Computed values

Calculations on the Ga4AlP2As3 (11-20) surface (R3m) (7.8 Å thick) with PET-OMat-S (machine-learned potential) yield a surface energy of 0.62 J/m2.

With LDA, we obtain for a sheet of InGa5Te6 (Cm) (1 layer) a cleavage energy of 0.16 J/m2.

With PBEsol, we obtain for a neutral platinum vacancy in PtAu (R-3m) (simulation box of 32 atoms) a density of states within about 0.4 eV of the Fermi level of 0.669 states/eV per atom.

Calculations on NbAl5 (C2/c) with PBEsol yield a lattice constant a of 8.685 Å, a lattice constant b of 5.014 Å and a lattice constant c of 9.307 Å.

Calculations on the WCrSi4 (100) surface (C2/m) (3.8 Å thick) with PBEsol (remark: doubtful) yield a work function of 4.35 eV.

Calculations on half-Heusler ZrCoBi with PBE yield a lattice constant a of 6.223 Å, a density of 9.897 g/cm³, a mean distance to the nearest neighbour of 2.695 Å and a mean distance from Bi to its 4 nearest neighbours of 2.695 Å. In the lab, it shows a = 6.174 Å (polycrystal, X-ray diffraction).

Calculations on neutral sulfur on the selenium site (next to 3 W) in NbWS2Se2 (P3m1) (24-atom supercell, referenced to the pure elements) with PBE+D3(BJ) yield a defect formation energy of -0.53 eV.

Calculations on the MoP (10-10) surface (P63/mmc) (11.0 Å thick) with PET-MAD-S 1.6 (machine-learned potential) yield a surface energy of 1.64 J/m2.

With PBEsol, we obtain for the InAlSb2 (11-20) surface (P3m1) (6.7 Å thick) an ionization energy of 4.97 eV.

With LDA, we obtain for nickel substituting for aluminum in GaAlP2 (R3m) (1/7 substitution) (remark: doubtful: it includes the strain energy of another functional's geometry) a substitution energy of 2.52 eV.

With PBE, we obtain for the NiAgIn3 (11-20) surface (P3m1) (9.3 Å thick) a mean distance to the nearest neighbour of 2.705 Å, a distance between the film's outermost nuclei of 7.764 Å and a shortest distance between two atoms of 2.589 Å.

With PBE, we obtain for the (11-20) surface of NbGaC2 (P-3m1) (8.8 Å film) a work function of 4.28 eV.

With revPBE, we obtain for the (010) surface of In3AlP4 (Cm) (10.3 Å film) an electron affinity of 3.95 eV.

Calculations on GaAlAsSb (R3m) with SevenNet-0 (machine-learned potential) (remark: without LO-TO splitting) yield a top optical phonon of 309 cm-1.

With r²SCAN, we obtain for the neutral silicon self-interstitial in Si5GeN8 (Pm) (simulation box of 28 atoms) a largest shift of a host atom of 0.265 Å.

With PBE+D3(BJ), we obtain for In4PAs2Sb (Pmm2) a volume of 29.6 Å³/atom.

Calculations on a freestanding sheet of LiOH (P4/nmm) (3L) with rev-vdW-DF2 yield a height between the outermost atoms of 12.27 Å and a mean spacing of the layers of 4.309 Å.

With PBE, we obtain for the WMoSi4 (100) surface (C2/m) (15.6 Å thick) a density of states within about 0.2 eV of the Fermi level of 0.301 states/eV per atom.

With GFN1-xTB (tight binding), we obtain for a neutral silicon vacancy (site 5 of 5) in Ge3Si5 (P3m1) (simulation box of 32 atoms) a calculated gap between filled and empty levels of 0.000 eV.

Calculations on the InSn (110) surface (P4/mmm) (9.4 Å thick) with PBE yield a density of states within about 0.2 eV of the Fermi level of 0.596 states/eV per atom.

With PBE, we obtain for Ba3Sr3Pb2SO (I-42m) (remark: doubtful: the cell and its end members may not have kept one structure) an energy of mixing from Ba3Sr3Pb2O2 and Ba3Sr3Pb2S2 in the P-4m2 structure of 1.592 meV/atom.

With PBEsol, we obtain for the Ti2Co4AgAl (100) surface (Cmmm) (15.1 Å thick) a calculated band gap of 0.00 eV.

Calculations on the ilmenite-type MgSnO3 (0001) surface (R-3) (4.6 Å thick) with rigid-ion Morse (force field) yield a surface energy of 0.92 J/m2.

Calculations on orthorhombic GeS with rev-vdW-DF2 yield a calculated band gap of 1.09 eV. Experiment gives it a band gap of 1.69 eV (orthorhombic layered, 80 K, optical absorption).

Calculations on the MgCdZnTe3 (11-20) surface (P3m1) (4.5 Å thick) with WC (remark: doubtful: it includes the strain energy of another functional's geometry) yield a surface energy of 0.29 J/m2.

With PBE+U, we obtain for ZrTiO4 (P21/m) a calculated smallest direct gap of 3.805 eV. Measurements on ZrTiO4 (alloy, Pbcn) find a band gap of 3.65 eV (diffuse reflectance at room temperature).

Calculations on cadmium substituting for gallium in Cu2InGaSe4 (I-4) (1/4 substitution) with PBE yield a lattice constant a of 5.775 Å, a lattice constant c of 11.68 Å, a mean distance from the doped site to its 4 nearest neighbours of 2.651 Å and a change in volume per atom of 1.107 %.

Calculations on HfTiCl8 (P2) with vdW-DF-cx (remark: doubtful: it includes the strain energy of another functional's geometry) yield an energy of formation of -1.88 eV/atom.

Calculations on Na2Bi2S3O (Imm2) with r²SCAN yield a volume of 21.6 Å³/atom.

Calculations on the Zintl phase NaTl (001) surface (9.3 Å thick) with AM05 (remark: doubtful) yield a density of states within about 0.2 eV of the Fermi level of 0.553 states/eV per atom.

With LDA, we obtain for a freestanding sheet of MoVS4 a work function of 6.21 eV.

With PBE, we obtain for the hcp Ru (10-10) surface (P63/mmc) (18.6 Å thick) a calculated band gap of 0.00 eV. Measurements on bulk Ru (P63/mmc) find a band gap of 0 eV (a metal, no gap).